With HSE06, we obtain for SmNbO4 (space group C2/c) (remark: 4f levels left out) a calculated electronic band gap of 5.21 eV. In the lab, it shows a band gap of 4.95 eV (monoclinic fergusonite, powder, UV-vis diffuse reflectance). With the study of doping limits (r2SCAN+rVV10, against HSE06's band edges), we obtain for Ca3NF3 (space group Pm-3m) an n-type doping limit below the CBM of 0.20 eV and a p-type dopability limit above the valence band edge of 0.66 eV. With r²SCAN, we obtain for HfBr (space group R-3m) (remark: without spin-orbit coupling) a calculated electronic band gap of 0.00 eV. With r²SCAN, we obtain for CeCo2As2 (space group I4/mmm) (remark: the magnetic order is undecided) a magnetic moment per atom of 0.29 Bohr magnetons per atom. Measurements on CeCo2As2 (I4/mmm) find a saturation moment per atom of 0.2 μB (single crystal, 2 K, magnetization against field). With r2SCAN+rVV10, we obtain for Sc2NiSi2 (space group C2/m) a heat of formation of -0.91 eV atom⁻¹. Calculations on Sc2PdAl (space group Fm-3m) with r²SCAN yield a heat of formation of -0.65 eV atom⁻¹. With r2SCAN+rVV10, we obtain for La3GaSe2 (space group Fddd) a heat of formation of -1.71 eV atom⁻¹. With RPBE, we obtain for the (10-10) surface of Zr5Pb3Sn (space group P63/mcm) (remark: on (10−10), nearest to Zr) a RPBE energy barrier for dissociative chemisorption of H2(g) of 0.06 eV.